DFT results

Formula & Space group & Method & Remark & Spin moment of copper [μB] & experiment \\
\hline
green phase BaHo$_2$CuO$_5$ & - & RPBE & 4f moments left out & 0.55 & - \\
orthorhombic Ba$_2$YCu$_3$O$_7$ & - & RPBE & - & 0.00 & - \\
triclinic CuSO$_4$·5H$_2$O & No. 2 & r2SCAN+rVV10 & - & 0.77 & - \\
tetragonal Ba2 Cl2 Cu3 O4 & No. 139 & LAK & - & 0.69 & ordered moment = 0.61 μB (for Cu, 5 K, neutron powder diffraction) \\
orthorhombic calcium copper oxide (Ca$_2$CuO$_3$) & No. 71 & vdW-DF2 & - & 0.29 & ordered moment = 0.1 μB (for Cu, approximate value) \\
orthorhombic lithium copper vanadium oxide (LiCuVO$_4$) & No. 74 & r2SCAN+D3 & - & 0.67 & ordered moment = 0.31 μB (orthorhombically distorted inverse spinel, single crystal, for Cu, elastic neutron diffraction) \\
CuSO4 & Pnma & PBE+D3 & - & 0.58 & ordered moment = 0.83 μB (for Cu, 4.2 K) \\
orthorhombic rubidium copper chloride (Rb$_2$CuCl$_4$) & No. 64 & r2SCAN+rVV10 & - & 0.59 & - \\
dioptase (CuSiO$_3$·H$_2$O) & - & B3LYP & - & 0.75 & - \\
paramelaconite (Cu$_4$O$_3$) & - & RPBE & - & 0.43 & ordered moment = 0.46 μB (for Cu, on Cu²⁺, the only magnetic site, by neutron diffraction, on a natural single crystal) \\
tetragonal Br2 Cu1 O2 Sr2 & No. 139 & PBE0 & - & 0.68 & - \\
monoclinic Cu2 O5 S1 & No. 12 & PBE+D3 & - & 0.51 & ordered moment = 0.86 μB (monoclinic dolerophanite, for Cu, 1.5 K, neutron powder diffraction) \\